Computed values

At the HSE06 level, NaC2O2 in Immm shows a mean atomic volume of 13 Å³/atom. According to r2SCAN, Fr2CsTe2 in R-3m has a theoretical E_gap of 1.5 eV. According to an optimally tuned hybrid (PBE-based, with a spin-orbit correction), SrAlSiN3 in P2_1 has a theoretical energy difference ΔEg between the smallest direct and fundamental band gaps using the optimally tuned (OT) hybrid of 0.14 eV. According to r²SCAN+rVV10, RaBiO2I in I4_1/amd has a theoretical minimum vertical gap between the valence and conduction bands of 3.36 eV. According to r2SCAN, CaLuAlO4 in P4/nmm has a mean atomic volume of 11 Å³/atom. At the LDA level, LaPtGe in I41md (compare: elements) shows a DFT-LDA atomic volume of 21.91 Å³/atom and an E_form calculated within the LDA of -1.091 eV/atom. According to r2SCAN, MgMn4BeAs4 in I-42m has a mean atomic volume of 20 Å³/atom. At the PBE level, Ta4WNi2Os in P4mm shows a mean atomic volume of 16 Å³/atom. According to PBE, SrCaPtAs in P4/nmm has an E_form of -0.9 eV/atom. According to PBE, ErRu2Ge2 in I4/mmm has a mean atomic volume of 18 Å³/atom. At the r²SCAN+rVV10 level, SrMnBeAs2 in P4/nmm shows a maximum local magnetic moment of 3.75 μ_B, a saturation magnetisation μ_0M_s of 0.00 T and an energetic preference for ferromagnetism over the lowest-lying alternative ordering of -499 meV per magnetic atom. According to r2SCAN, K3As5O9 in P31m has a high-frequency dielectric constant ε∞ (r2SCAN) of 2.87. At the DFT (HSE06) level, LiVO2 in C2/m shows an energy gap Eg of the HSE06 starting point for one-shot GW of 2.44 eV. At the r²SCAN+U level, Li3V2O5 in P-1 shows a theoretical minimum vertical gap between the valence and conduction bands of 0.92 eV. According to HSE06, BeF2 in Fd-3m has a mean atomic volume of 15 Å³/atom. In experiments on BeF2 (P6222), the volume is 12.43 Å³/atom (diffraction). At the G0W0@r²SCAN (with r²SCAN's spin-orbit coupling added) level, BaHfWO6 in P312 shows a theoretical minimum direct band gap (G0W0+SOC) of 5.33 eV and a theoretical G₀W₀+SOC gap difference Eg(direct) − Eg(fundamental) of 0.00 eV.